{"compound": "cubic GaV4S8", "system": "+2.4% [001] uniaxial strain", "method": "DFT-r2SCAN", "largest local magnetic moment (spin contribution) [Bohr magnetons]": 1.272, "measured": "unstrained GaV4S8 (rhombohedral lacunar spinel, R3m): ordered moment = 0.22 μB (for V, 1.5 K, powder neutron diffraction)"}
{"compound": "Ni", "method": "DFT (LDA)", "elastic tensor component C12 [GPa]": 207.6, "elastic tensor component C44 [GPa]": 156.5, "largest local magnetic moment (spin contribution) [Bohr magnetons]": 0.541, "νH": 0.306, "polycrystalline longitudinal sound velocity [km s⁻¹]": 6.455, "shear sound speed (polycrystalline) [km s⁻¹]": 3.411, "measured": "C12 = 150 GPa (fcc, single crystal, 300 K), C44 = 124 GPa (298 K), ordered moment = 0.6 μB (fcc, for Ni, 0 K, neutron diffraction), Poisson's ratio = 0.31 (fcc, 298 K), longitudinal speed of sound = 5814 m/s (293 K, unmagnetized, hard), transverse speed of sound = 3 km/s (isotropic)"}